DFT results

Formula & Space group & Theory & Result & experiment \\
\hline
ZrSeS & #156 & rev-vdW-DF2 & net magnetization 0.00 μB per atom & - \\
NaGd$_4$S$_5$ & #71 & DFT-r2SCAN & modulus of elasticity in shear 48 GPa; elastic modulus 120 GPa & - \\
MgCuSb & #62 & DFT-r2SCAN & calculated density 5.93 g/cm^3; energy relative to the most stable decomposition products 87 meV/atom; E$_{coh}$ 2.96 eV/atom; density of states at the Fermi level 0.06 per eV per atom & - \\
SrZnO$_2$ & #62 & DFT-HSE06 & calculated direct gap E$_g$^dir 3.89 eV; calculated band gap with SOC 3.89 eV & SrZnO2 (Pnma): band gap = 3.95 eV (nanostructure, optical absorption edge) \\